DFT results

GW (G₀W₀@HSE06) gives Co$_3$IrSb$_4$Ti$_4$ (P$\bar{4}$3m) a calculated smallest direct gap of 1.663 eV and an optical transition energy (median) of 4.027 eV.
PET-OMat-S (machine-learned potential) predicts that Al$_2$As$_2$Ca (P6$_3$/mmc) has a mean atomic volume of 23.7 Å³/atom.
rev-vdW-DF2 gives C$_3$GePb$_8$ (P3m1) (+1% equibiaxial strain in (0001), other strain components zero) an electronic density of states near the Fermi level (within about 0.4 eV) of 0.429 states/eV per atom, a ΔE vs. the undeformed cell of 1.303 meV/atom and an average in-plane stress (tensile positive) of 0.951 GPa.
DFT (PBEsol) predicts that Au$_5$HfZn$_4$ (P4/mmm) (+2% equibiaxial strain in (001), other strain components zero) has a calculated energy band gap of 0.00 eV.
DFT (PBEsol) predicts that Nb$_2$PtV$_2$ (Cm) has a mean atomic volume of 15.1 Å³/atom.
DFT-LDA gives CuAu2Sn4 (R-3m) an electronic density of states near the Fermi level (within about 0.2 eV) of 0.405 states/eV per atom.
DFT (PBEsol) gives AlNbO4 (Cmcm) a directionally averaged hole effective mass (harmonic mean) of 1.360 m_e, a Hill shear modulus of 50.95 GPa, an isotropic Young's modulus in the Voigt–Reuss–Hill (VRH) scheme of 130.4 GPa, a Poisson's ratio from the Hill-averaged bulk and shear moduli of 0.280, a speed of sound (longitudinal, polycrystalline) of 6.202 km s⁻¹ and a transverse acoustic velocity v$_T$ in polycrystalline form of 3.431 km s⁻¹.
mBEEF predicts that Cu$_2$Rh$_7$Sr$_3$ (R$\bar{3}$m) (at 2.5 GPa) has an electronic density of states near the Fermi level (within about 0.4 eV) of 0.993 states/eV per atom.
PBEsol+D3(BJ) predicts that BaGeLi$_2$O$_4$ (I$\bar{4}$2m) has a mean atomic volume of 12.6 Å³/atom.
MACE-MPA-0 (machine-learned potential) predicts that Ge$_3$NiS$_4$ (Pmmm) has a Hill shear modulus of 30.81 GPa, an isotropic Young's modulus in the Voigt–Reuss–Hill (VRH) scheme of 81.71 GPa, a Poisson's ratio from the Hill-averaged bulk and shear moduli of 0.326, a speed of sound (longitudinal, polycrystalline) of 5.109 km s⁻¹, a transverse acoustic velocity v$_T$ in polycrystalline form of 2.596 km s⁻¹ and an elastic Debye temperature θ$_D$ of 328.2 K.
DFT (PBEsol) gives B$_3$Os$_2$ (P6$_3$/mmc) an incompressibility of 357 GPa. In experiments on it, the bulk modulus is 396 GPa (equation of state).
DFT (PBEsol) gives Mg2Pt10As3P (C2) a d$_{avg}$ (Pt site to first-shell neighbours) of 2.737 Å.
DFT (r2SCAN) gives BLiSe$_2$ (I$\bar{4}$2d) (-1.5% [001] uniaxial strain) an optical absorption threshold at 10 per micron of 4.187 eV, a R(589 nm) of 19.92 %, an index of refraction at 589 nm of 2.612, a 589 nm extinction coefficient of 0.000, an index of refraction at 193 nm of 2.623 and a 193 nm extinction coefficient of 2.463.
rev-vdW-DF2 predicts that HfPt$_2$Se$_5$Te (Cm) has a mean atomic volume of 24.1 Å³/atom.
vdW-DF3-opt1 predicts that BMg$_2$Pt$_4$ (Cmmm) (at 12 GPa) has an electronic density of states near the Fermi level (within about 0.2 eV) of 0.285 states/eV per atom.
PET-OMat-S (machine-learned potential) predicts that MnNi$_4$Pt$_2$ (C2/m) has an enthalpy of formation of -0.10 eV/atom.